compound & symmetry & system & observed & method & remark & result \\
\hline
Ta₂YLaO₈ & C2 & under biaxial strain of +1.5% in the (001) plane, other dimensions fixed & - & r²SCAN & - & theoretical minimum direct band gap 4.817 eV \\
In6AlP5As2 & R3m & - & - & GFN1-xTB (tight binding) & - & GH 21.27 GPa; VRH-averaged elastic modulus E 57.37 GPa; elastic modulus C11 93.09 GPa; elastic modulus C12 50.95 GPa; elastic modulus C13 43.41 GPa; elastic modulus C33 107.0 GPa \\
WCuO₃ & Pm3̄m & - & - & MACE-MPA-0 (machine-learned potential) & - & lowest optical phonon frequency at Γ (imaginary shown as negative) 21.26 cm^-1 \\
fcc Ni & - & - & ordered moment 0.6 μB (fcc, for Ni, 0 K, neutron diffraction) & GGA-PBEsol & - & DOS within ~0.2 eV of EF 1.708 states/eV per atom; Fermi-surface average of vF 2.819 10⁵ m/s; spin polarization near the Fermi level -79.49 %; maximum local spin moment 0.705 Bohr magnetons \\
perovskite TaKO₃ & - & ε_biax = -0.8% in the (001) plane & unstrained TaKO3 (perovskite, Pm-3m): band gap 3.5 eV (approximate) & PBE0@PBE & - & theoretical VBM–CBM gap 4.60 eV \\
Ir₅MnPr₂B₂ & P4/mbm & - & - & GGA-PBE & - & cell parameter a 9.831 Å; c 3.216 Å \\
Al2S3 & R-3 & - & Al2S3 (wurtzite): band gap 4.1 eV (298 K) & PW91 & - & theoretical VBM–CBM gap 2.25 eV \\
33R-SiC & R3m & -0.5% uniaxial strain along [1-100] & unstrained SiC (P3m1): volume 10.34 Å³/atom (diffraction) & Tersoff (force field) & - & V/N 10.3 Å³/atom \\
Ca₃BN₃ & P4/mmm & - & - & r²SCAN & - & formation enthalpy -1.27 eV per atom \\
Fe5ZnO8 & F-43m & - & - & vdW-DF-C09 & doubtful: it includes the strain energy of another functional's geometry & formation enthalpy -1.54 eV per atom \\
AlB₅N₅P & P3m1 & - & - & PET-MAD-S 1.6 (machine-learned potential) & doubtful: it includes the strain energy of another functional's geometry & formation enthalpy -0.58 eV per atom \\
WReS4 & P-6m2 & - & - & rev-vdW-DF2 & - & cell parameter a 3.181 Å; c 12.21 Å; density 7.735 g/cc; average distance from each atom to its closest neighbor 2.411 Å; minimum distance from Re to its nearest neighbors 2.402 Å; longest Re–neighbour distance in the first coordination sphere 2.402 Å \\